Simulation summary

Compound	Space group	Case	Theory	Remark	Result	observed
ZrV4C3	P63/mmc, hexagonal	at 5 GPa	r2SCAN meta-GGA	-	V/N 11.0 Å^3/atom	-
TiZrS4	P-3m1	-	HSE06 hybrid DFT	-	computed energy band gap 1.00 eV	-
SnS2	Fd-3m, cubic	-	DFT (PBE)	-	computed energy band gap 1.09 eV	SnS2 (P-3m1): band gap 2.17 eV
B2 CdAg	-	-	DFT (PBE)	-	V/N 19.3 Å^3/atom	volume 18.46 Å³/atom (diffraction)
La4HfZr2O12	R-3, rhombohedral	+2% [11-20] uniaxial strain	DFT (PBEsol)	-	c-axis lattice parameter 26.19 angstrom; theoretical density 7.163 g cm⁻³; mean nearest-neighbor separation 2.135 angstrom; shortest O–neighbor distance in the first coordination shell 2.044 angstrom; distance from O to its farthest first-shell neighbor 2.457 angstrom; mean lateral strain ε_lat -0.643 %	-
La3LuO6	Cm	-	HSE06@PBE	-	computed E_g (direct) 5.854 eV	-
TbIn2Ga	Fm-3m, cubic	-	DFT (PBEsol)	-	largest single-site spin moment (m_max) 5.599 Bohr magnetons	-
PtPdSi2	Pmc21, orthorhombic	biaxially strained by +3.6% in the (010) plane	DFT (PBE)	-	average DOS within approximately ±0.2 eV of the Fermi level 0.255 states/eV per atom; E_strain 25.57 meV per atom; average in-plane normal stress (+ tensile, − compressive) 7.113 GPa	-
HgZnS2	P63mc	+2.25% uniaxial strain along [1-100]	DFT (PBE)	-	hole effective mass m_h* harmonically averaged over directions 0.143 m_e; E_strain 1.979 meV per atom; uniaxial stress (+ tensile, − compressive) 1.283 GPa	-
Ca2HfRuO6	I4/m, tetragonal	-	DFT-LDA	-	average DOS within approximately ±0.2 eV of the Fermi level 0.297 states/eV per atom; spin polarization around the Fermi energy -85.30 %; largest single-site spin moment (m_max) 1.325 Bohr magnetons	-
NbC	P63/mmc, hexagonal	-	MACE-MPA-0 (machine-learned potential)	-	lowest Γ-point phonon frequency excluding acoustic modes (imaginary reported as negative) 155.2 cm^-1	-
CoNi2Si6	Immm	-3% uniaxial strain along [100]	DFT (PBEsol)	-	distance from Co to its farthest first-shell neighbor 2.297 angstrom; mean lateral strain ε_lat 0.917 %	-
CoCu2Sn	Pmmn, orthorhombic	-	DFT (PBEsol)	-	average DOS within approximately ±0.2 eV of the Fermi level 0.619 states/eV per atom	-
ordered Ba0.5Sr0.5ZrO3	Fm-3m, cubic	-	HSE03	-	computed E_g (direct) 4.518 eV	-
full-Heusler Co2FeAl	-	-	SevenNet-0 (machine-learned potential)	-	V/N 11.6 Å^3/atom	-
Au2PbP2	Cmcm, orthorhombic	biaxially strained by +1.5% in the (010) plane	r2SCAN meta-GGA	-	average DOS within approximately ±0.2 eV of the Fermi level 0.344 states/eV per atom	-
CdHgS2	Pmm2	-2% biaxial strain in the (100) plane	DFT (PBE)	-	distance from Cd to its farthest first-shell neighbor 2.562 angstrom; out-of-plane strain normal to (100) 1.976 %	-
NaI	Fm-3m	-	DFT (PBEsol)	-	V/N 32.7 Å^3/atom	volume 33.90 Å³/atom (diffraction)
ordered In0.5Ga0.5Sb	P3m1, trigonal	at 2 GPa	r²SCAN+D4	-	computed energy band gap 0.00 eV	In0.5Ga0.5Sb (alloy, F-43m) at ambient pressure: band gap 0.34 eV
ordered Mg0.25Zn0.75O	P3m1, trigonal	biaxially strained by +2.4% in the (11-20) plane	r2SCAN meta-GGA	-	V/N 12.1 Å^3/atom	-
Ga2NP	P3m1, trigonal	-	DFT (PBEsol)	without LO-TO splitting	top zone-centre optical mode 562 cm^-1	-
FeCo6Pt7	P4/mmm	-	EAM (force field)	without LO-TO splitting	top zone-centre optical mode 244 cm^-1	-
Al2GeSiO7	Cm	-	PBE+D3(BJ)	-	computed energy band gap 3.31 eV	-
rutile TaO2	-	-	DFT (PBEsol)	-	a-axis lattice constant 4.958 angstrom; c-axis lattice parameter 2.850 angstrom; theoretical density 10.10 g cm⁻³; mean nearest-neighbor separation 2.007 angstrom; shortest O–neighbor distance in the first coordination shell 2.007 angstrom; distance from O to its farthest first-shell neighbor 2.068 angstrom	a = 4.709, c = 3.065 Å (tetragonal), density 10 g/cm³ (tetragonal, 298 K)